SCAN run on Ni3TeO6 (R3), -3% biaxial strain in the (0001) plane, other dimensions held finished: net moment = 0.20 μB/atom
GGA-PBE run on infinite-layer CaCoO2 (P4/mmm) finished: net moment = 0.41 μB/atom
GGA-PBE run on B2 CoFe (Pm-3m), -2% uniaxial strain along [110] finished: net moment = 2.25 μB/atom; vs measured: unstrained CoFe (ordered CsCl type, Pm-3m): saturation moment per atom = 2.5 μB (298 K, atomically ordered, approximate value)
WC run on PtNiCu3 (R3m), +3% biaxial strain in the (0001) plane finished: net moment = 0.08 μB/atom
optB86b-vdW run on TiCrN2 (P4/mmm) finished: net moment = 0.60 μB/atom
r²SCAN run on TiTaO4 (Cmc21) finished: net moment = 0.17 μB/atom
r²SCAN run on AgCoZr2F11 (P-1) finished: net moment = 0.20 μB/atom
GGA-PBE run on Hf2CoNi3Si4 (C222) finished: net moment = 0.10 μB/atom
GGA-PBEsol run on CuZn7O8 (Amm2) finished: net moment = 0.06 μB/atom
PBE+U run on CsZnNiF6 (Imma) finished: net moment = 0.00 μB/atom
rev-vdW-DF2 run on MoVSeTe3 (P3m1) finished: net moment = 0.13 μB/atom
r2SCAN0 run on MnSeO4 (Cmcm), spins ferromagnetic finished: net moment = 0.83 μB/atom
GGA-PBE run on CoCu2Al2 (R3m), +1% biaxial strain in the (0001) plane finished: net moment = 0.18 μB/atom
DFT-LDA run on ordered Na0.5Li0.5FeF3 (Amm2), -1% uniaxial strain along [001] finished: net moment = 0.80 μB/atom
SCAN run on BaFe2TiO6 (R3), +2% uniaxial strain along [0001], other dimensions held finished: net moment = 0.00 μB/atom
AM05 run on Ti4Co5Ni (P4/mmm), +1% biaxial strain in the (110) plane finished: net moment = 0.00 μB/atom
r2SCAN+rVV10 run on Cr2OSI2 (Pmm2), at 3 GPa finished: net moment = 1.00 μB/atom
GGA-PBE run on Heusler Ni2MnSn finished: net moment = 1.02 μB/atom; vs measured: saturation moment per atom = 1.05 μB (L21, spontaneous magnetisation at 4.2 or 5 K)
GGA-PBEsol run on Pb2ZrRuO6 (P4/mmm) finished: net moment = 0.19 μB/atom
GGA-PBEsol run on Fe3Si (Fm-3m) finished: net moment = 1.22 μB/atom; vs measured: saturation moment per atom = 1.15 μB (D0_3, polycrystal, 300 K, MPMS magnetometry)
GGA-PBE run on MnSe (Pmc21), -3% uniaxial strain along [100] finished: net moment = 0.00 μB/atom
r²SCAN run on MnAuCoNi5 (Pmmm) finished: net moment = 1.08 μB/atom
HSE03 run on MgMn2Se4 (Fd-3m), spins ferromagnetic finished: net moment = 0.57 μB/atom
GGA-PBE run on ordered VSe1.5Te0.5 (P3m1) finished: net moment = 0.23 μB/atom
DFT-LDA run on Pd3Fe (P4/mmm) (remark: not the ground state) finished: net moment = 0.00 μB/atom; vs measured: Pd3Fe (Pm-3m): saturation moment per atom = 1.147 μB (experimental moment per unit cell)
r²SCAN run on V2Mn5SbO12 (C2/m) finished: net moment = 1.20 μB/atom
revTPSS run on MnBi (P63/mmc) finished: net moment = 1.68 μB/atom; vs measured: net moment = 2.05 μB/atom (at 5 K, by magnetometry, on a single crystal)
LDA (VWN) run on Ag3Mo (Fm-3m) (remark: not the ground state) finished: net moment = 0.11 μB/atom
r²SCAN run on Heusler Co2FeIn (Fm-3m) finished: net moment = 1.39 μB/atom
GGA-PBEsol run on CaRuO3 (I4/mcm) finished: net moment = 0.07 μB/atom
r²SCAN run on VHf2TaO8 (Cmm2) finished: net moment = 0.17 μB/atom
GGA-PBE run on MnS (I-4m2), -2.25% biaxial strain in the (001) plane finished: net moment = 0.00 μB/atom